First-principles data

Calculations on BiVSb14Te24 (space group Cm) with r²SCAN+rVV10 yield a cell volume per atom of 32.5 Å³/atom. Calculations on Mo2Te3Se (space group P3m1) with HSE06+D3 yield a cell volume per atom of 21.8 Å³/atom. Calculations on orthorhombic Cs$_2$Te$_3$ (space group #36) with r²SCAN yield a cell volume per atom of 47.0 Å³/atom. Calculations on tetragonal AgCuGeHgTe$_4$ (space group #82) with HSE yield a cell volume per atom of 30.5 Å³/atom. With r²SCAN, we obtain for SrMg2Cu2 (space group C2/m) a cell volume per atom of 23.0 Å³/atom. With r²SCAN+rVV10, we obtain for tetragonal GeTaY (space group #129) a cell volume per atom of 20.9 Å³/atom. Calculations on orthorhombic Ca$_3$P$_2$Pd (space group #62) with r²SCAN yield a cell volume per atom of 22.6 Å³/atom. Calculations on hexagonal Pd$_3$YZn$_2$ (space group #194) with r²SCAN yield a cell volume per atom of 16.9 Å³/atom. Calculations on triclinic Ag$_7$Cd$_4$S$_{16}$Si$_4$Zn (space group #1) with r²SCANh yield a cell volume per atom of 22.2 Å³/atom. With r²SCAN+D4, we obtain for TiS5 (space group Cmcm) a cell volume per atom of 20.4 Å³/atom. With r²SCAN, we obtain for orthorhombic CoGeTe (space group #61) a cell volume per atom of 17.8 Å³/atom. With r²SCAN, we obtain for beta1-InMg$_3$ a cell volume per atom of 22.2 Å³/atom. Calculations on Ni2TiO4 (space group P4322) with r²SCAN yield a cell volume per atom of 10.4 Å³/atom. Calculations on ScIrAl5 (space group P4/mmm) with r²SCAN yield a cell volume per atom of 17.0 Å³/atom. Calculations on tetragonal AsZr (space group #109) with r²SCAN yield a cell volume per atom of 20.6 Å³/atom. In the lab, AsZr (P63/mmc) shows a volume of 20.16 Å³/atom (diffraction). With r²SCAN, we obtain for cubic Fe$_3$Ir (space group #225) a cell volume per atom of 12.7 Å³/atom. With r²SCAN, we obtain for rhombohedral Co$_4$FeGa$_5$ (space group #166) a cell volume per atom of 11.8 Å³/atom. Calculations on La8MnIr24Ga15 (space group Cmm2) with r²SCAN yield a cell volume per atom of 17.6 Å³/atom. Calculations on HfTaN (space group P4/nmm) (no spin) with r²SCAN yield a cell volume per atom of 14.1 Å³/atom. With HSE, we obtain for cubic ordered In$_{0.25}$Ga$_{0.75}$N (space group #215) a cell volume per atom of 12.3 Å³/atom. Calculations on orthorhombic CuGaPd$_4$ (space group #65) with r²SCAN yield a cell volume per atom of 14.1 Å³/atom. Calculations on MgHg2CdTe4 (space group I-42m) with HSE06+D3 yield a cell volume per atom of 33.1 Å³/atom. Calculations on orthorhombic Cs$_{16}$Cu$_{16}$Se$_{15}$Te (space group #42) with HSEsol yield a cell volume per atom of 35.6 Å³/atom. Calculations on rhombohedral ordered In$_{1.5}$Al$_{0.5}$O$_3$ (space group #148) with r²SCAN yield a cell volume per atom of 11.8 Å³/atom.